Calculated properties

When hexagonal Al4SiC4 is calculated with r2SCAN, at 300 K with vibrations, the phonon-corrected volume V at 300 K from the r2SCAN meta-GGA is 11.32 Å³/atom. As measured, Al4SiC4 (P63mc) has a volume of 11.20 Å³/atom (298 K, diffraction).

When Sr6Mg23 in Fm-3m is calculated with r2SCAN, at 300 K with vibrations, the phonon-corrected volume V at 300 K from the r2SCAN meta-GGA is 29.06 Å³/atom. In experiments on Sr6Mg23 (Fm-3m), the volume is 28.60 Å³/atom (diffraction).

We ran r2SCAN, at 300 K with vibrations on MnPd4 in I4/m and found that its phonon-corrected volume V at 300 K from the r2SCAN meta-GGA is 15.09 Å³/atom.

We ran r2SCAN, at 300 K with vibrations on YCu2Ge2 in I4/mmm and found that its phonon-corrected volume V at 300 K from the r2SCAN meta-GGA is 16.91 Å³/atom.